Computed values

With PBE, we obtain for the point defect Vac_Pb× in Ta₆InPb in Pm3̄, #200 (32-atom simulation cell) a density of states within about 0.4 eV of the Fermi level of 1.158 states/eV per atom.

With rSCAN, we obtain for the point defect As_Si in ordered TiSi₀.₅Ge₀.₅ in C2/m, #12 (25% As substitution) a density of states within about 0.4 eV of the Fermi level of 0.528 states/eV per atom.

Calculations on rock-salt HfN in Fm3̄m, #225 with optB88-vdW yield a density of states within about 0.4 eV of the Fermi level of 0.297 states/eV per atom.

With PBE, we obtain for the point defect Ru_Mo in LiMoN₂ in Cm, #8 (11.1% Ru-doped, at a (101̄0) biaxial strain of +2% (ordered structure's axes)) (remark: doubtful) a density of states within about 0.4 eV of the Fermi level of 0.388 states/eV per atom.

With PBEsol, we obtain for AgCu₂Sn in Amm2, #38 a density of states within about 0.4 eV of the Fermi level of 0.264 states/eV per atom.

With PW91, we obtain for Ir₄C in Pm3̄m, #221 a density of states within about 0.4 eV of the Fermi level of 1.204 states/eV per atom.

With PBEsol, we obtain for KBa₃ in P6₃/mmc, #194 a density of states within about 0.4 eV of the Fermi level of 1.565 states/eV per atom.

With PBE, we obtain for NaCl-type LaAs (remark: doubtful) a density of states within about 0.4 eV of the Fermi level of 0.130 states/eV per atom.

Calculations on the point defect Vac_Si× (site 4 of 4) in MoSi₄C₅ in P3m1, #156 (40-atom simulation cell) with PBEsol (remark: doubtful: the average over energy may be far from the value at the Fermi level itself, and can even change the other way) yield a density of states within about 0.4 eV of the Fermi level of 0.214 states/eV per atom.

With r2SCAN, we obtain for the point defect Sn_P in Ga₄N₃P in P3m1, #156 (1 out of 4) a density of states within about 0.4 eV of the Fermi level of 0.118 states/eV per atom.

Calculations on the point defect Vac_S× (5-fold site) in covellite CuS in P6₃/mmc, #194 (36-atom simulation cell) with r2SCAN yield a density of states within about 0.4 eV of the Fermi level of 0.377 states/eV per atom.

Calculations on a neutral Ir vacancy in WRuIr2O8 in Cmmm (24-atom cell) with LDA yield a density of states within about 0.4 eV of the Fermi level of 0.381 states/eV per atom.

In the lab, Al (Fm-3m) shows a plasma energy of 14.8 eV and a product of resistivity and mean free path of 7.6 10⁻¹⁶ Ω m² (single crystal, by Fuchs' model, residual resistivity against thickness). With PBEsol, we obtain for Al a density of states within about 0.4 eV of the Fermi level of 0.408 states/eV per atom, a Drude plasma energy (mean over directions) of 12.45 eV and a resistivity times mean free path, ρλ (mean over directions) of 5.019 10⁻¹⁶ Ω m².

Calculations on Pr₂SnGe₂ in P4/mbm, #127 with PBEsol (remark: doubtful: the run may have ended in a false, metastable or unconverged electronic or spin state) yield a density of states within about 0.4 eV of the Fermi level of 2.843 states/eV per atom, a spin polarisation near the Fermi level of 81.47 % and a largest spin moment on one atom of 1.996 μB.

Calculations on the point defect Li_Au in CaAu₂Cd in Fm3̄m, #225 (1 out of 16) with r2SCAN yield a density of states within about 0.4 eV of the Fermi level of 0.366 states/eV per atom.

With LDA, we obtain for the point defect Te_As in In₃NPAs in P3m1, #156 (1 out of 9) a density of states within about 0.4 eV of the Fermi level of 0.110 states/eV per atom.

With PBEsol, we obtain for ZrVSe4 in Pc a density of states within about 0.4 eV of the Fermi level of 0.372 states/eV per atom, a spin polarisation near the Fermi level of 71.46 % and a largest spin moment on one atom of 1.131 μB.

Calculations on Re7B3 in P63mc with r2SCAN yield a density of states within about 0.4 eV of the Fermi level of 0.486 states/eV per atom.

With PBE, we obtain for ordered Mg₀.₇₅Zn₀.₂₅Se in Pm3̄m, #221 (remark: doubtful) a density of states within about 0.4 eV of the Fermi level of 0.065 states/eV per atom.

With PBEsol, we obtain for the point defect Nᵢ× in Mo₃Ag in P2/m, #10 (24-atom simulation cell) a density of states within about 0.4 eV of the Fermi level of 0.693 states/eV per atom.

Calculations on a neutral Si vacancy in CoNiSi4 in P4/mmm (24-atom cell) with vdW-DF yield a density of states within about 0.4 eV of the Fermi level of 0.310 states/eV per atom.

Calculations on the point defect P_N in VZrCN in P3m1, #156 (25% P substitution) with r2SCAN yield a density of states within about 0.4 eV of the Fermi level of 0.584 states/eV per atom.

With r2SCAN, we obtain for the point defect Moᵢ× in MoReS₂Se₂ in P1, #1 (24-atom simulation cell) (remark: doubtful: the cells may differ in a second way, such as a distortion that only some of them made, so their differences needn't come from the stated change) a density of states within about 0.4 eV of the Fermi level of 0.419 states/eV per atom.

Calculations on the point defect N_Se (next to 3 W) in TaWSe₂Te₂ in P3m1, #156 (doped with 12.5% nitrogen and biaxially strained by +2% in the (0001) plane) with rev-vdW-DF2 yield a density of states within about 0.4 eV of the Fermi level of 0.446 states/eV per atom.

Calculations on ordered PtGe₀.₂₅Si₀.₇₅ in P2₁/m, #11 with PBE yield a density of states within about 0.4 eV of the Fermi level of 0.263 states/eV per atom.

With PBE, we obtain for the point defect Vac_As× in ordered SnAs₀.₇₅P₀.₂₅ in Pm3̄m, #221 (32-atom simulation cell) a density of states within about 0.4 eV of the Fermi level of 0.425 states/eV per atom.

With WC, we obtain for β-brass (CuZn) in Pm-3m a density of states within about 0.4 eV of the Fermi level of 0.252 states/eV per atom.

With vdW-DF-C09, we obtain for the point defect Vac_Ti× in TiAlO₃ in R3c, #161 (40-atom simulation cell) a density of states within about 0.4 eV of the Fermi level of 0.324 states/eV per atom, a spin polarisation near the Fermi level of 82.05 %, a net spin moment of the cell of 3.998 μB and a largest spin moment on one atom of 0.695 μB.

Calculations on In substituting for Al (next to 8 Al, 2 Ta and 2 Ti) in TiTaNbAl9 in Fmm2 (3.7% In) with r2SCAN yield a density of states within about 0.4 eV of the Fermi level of 0.257 states/eV per atom.

With PBE, we obtain for the point defect Au_Li× (next to 4 Ge and 4 Li) in Li₂AuGe in F4̄3m, #216 (32-atom simulation cell) a density of states within about 0.4 eV of the Fermi level of 0.243 states/eV per atom.

Calculations on In substituting for Ta in TaWS2Se2 in P-6m2 (1 in 4) with PBE yield a density of states within about 0.4 eV of the Fermi level of 0.264 states/eV per atom.

With PBE, we obtain for the point defect Ga_Si (next to 2 Ge and 2 Si) in Si₂CGe in Pmm2, #25 (1 out of 16) a density of states within about 0.4 eV of the Fermi level of 0.185 states/eV per atom.